## rock-salt ZrN [Fm-3m], (001) surface, 11.4 Å film
DFT-LDA results
remark: doubtful: it includes the strain energy of another functional's geometry
E_surf: 1.86 J/m^2

## SnGeBi₄Se₈ [Cm], sheet, 1-layer-thick film
r²SCAN+D3(BJ) results
remark: doubtful
conduction band minimum below the vacuum level: 5.66 eV

## CoCuAl₂ [Cmmm], (010) face, film thickness 5.6 Å
r2SCAN meta-GGA results
workfunction: 4.51 eV

## Al₃PAs₂ [P3m1], neutral aluminum-site vacancy (V_Al) (next to 3 As and 1 P), 24-atom supercell
DFT (PBE) results
calculated maximum bandgap in the neighbourhood of the Fermi energy: 1.066 eV
calculated energy of the lowest unoccupied state relative to the highest occupied state: 0.000 eV

## ordered HfS₀.₅Se₁.₅ [P3m1], neutral selenium-on-sulfur antisite (Se_S), (0001) biaxial strain ε = -2%, 24-atom cell, relative to the pure elements
vdW-DF-cx results
defect formation enthalpy ΔHf: 0.78 eV

## NaTl-type LiZn [Fd-3m], (111) surface, 14.0 Å film
DFT-LDA results
remark: doubtful: it includes the strain energy of another functional's geometry
E_surf: 1.60 J/m^2

## rock-salt TiN [Fm-3m], (110) surface, 10.4 Å film
MEAM (force field) results
E_surf: 2.62 J/m^2

## CoZn [P6/mmm], (101̄0) face, film thickness 15.5 Å
PET-OMat-S (machine-learned potential) results
E_surf: 1.25 J/m^2

## Pt₃Se₄Te₂ [P3m1], sheet, 2-layer
DFT (PBE) results
remark: doubtful
workfunction: 5.18 eV

## BaIr₂P₂ [I4/mmm]
AM05 results
density of states N(E) averaged over approximately EF ± 0.4 eV: 0.460 states/eV per atom

## Mo₃Al₈ [C2/m]
r²SCAN+D3(BJ)-ATM results
density of states N(E) averaged over approximately EF ± 0.4 eV: 0.161 states/eV per atom

## Cu₂H [C2/m], neutral interstitial boron (Bᵢ), H-rich limit, 36-atom supercell
r2SCAN meta-GGA results
defect formation enthalpy ΔHf: 2.06 eV

## Ta₂VN₃ [P6̄], niobium atom occupying a tantalum lattice site (Nb_Ta) (6-fold site), 8.33% Nb doping, -2.25% biaxial strain in the (0001) plane
DFT-LDA results
remark: doubtful
density of states N(E) averaged over approximately EF ± 0.4 eV: 0.196 states/eV per atom

## delta-GaSe [P6₃mc], sheet, 3-layer
GLLB-SC results
calculated VBM–CBM gap: 2.11 eV
lab value: GaSe (P63mc): band gap 3.0 eV (film, 2 layers, 77 K, scanning tunnelling spectroscopy)

## metacinnabar (HgS)
r2SCAN meta-GGA results
G_Hill: 14.28 GPa
Hill-averaged Young's modulus: 39.62 GPa
c11: 68.27 GPa
c12: 53.60 GPa
c44: 22.27 GPa
Poisson's ratio (Voigt–Reuss–Hill average): 0.387
lab value: C11 81.3 GPa (cubic), C12 62.2 GPa (cubic), C44 26.4 GPa (β, 300 K)

## CeNiAs [P6₃/mmc], neutral nickel-site vacancy (V_Ni), 24-atom supercell
DFT (PBEsol) results
total spin moment per cell: 6.453 μB
highest spin magnetic moment among all atomic sites: 0.651 μB

## CrF₂ [P2₁/c]
SCAN results
calculated VBM–CBM gap: 1.77 eV

## CrP, (100) film, about 8 Å thick, with Sb for the outermost P
r2SCAN meta-GGA results
density of states N(E) averaged over approximately EF ± 0.2 eV: 0.704 states/eV per atom
spin polarization ratio near the Fermi energy: 15.15 %
highest spin magnetic moment among all atomic sites: 1.802 μB

## ordered In₀.₅Ga₀.₅As [P3m1]
DFT (PBE) results
remark: doubtful: it includes the strain energy of another functional's geometry
ΔHf: -0.25 eV atom⁻¹

## corundum-type In2O3 [R-3c], (0001) surface, 7.3 Å film
TPSS results
conduction band minimum below the vacuum level: 4.74 eV
lab value: In2O3 (Ia-3): electron affinity 4.5 eV

## NbVO4 [F222]
SevenNet-l3i5 (machine-learned potential) results
atomic volume: 12.9 A^3/atom

## YSc₂InAlN₅ [Imm2]
r2SCAN meta-GGA results
unit-cell parameter a: 3.180 Å
unit-cell edge length b: 4.615 Å
cell length c: 16.06 Å
ρ_calc: 5.506 g/cm3
average nearest-neighbor distance: 2.203 Å
shortest interatomic distance: 2.111 Å

## TiSn2O6 [C222]
SevenNet-l3i5 (machine-learned potential) results
remark: doubtful: the cell and its end members may not have kept one structure
enthalpy of mixing ΔH_mix from the P6222 end members TiO₂ and SnO₂: -24.09 meV/atom

## Cu3Au-type Pt₃Mn, (111) face, film thickness 6.8 Å
WC results
net spin moment: 1.14 Bohr magnetons per atom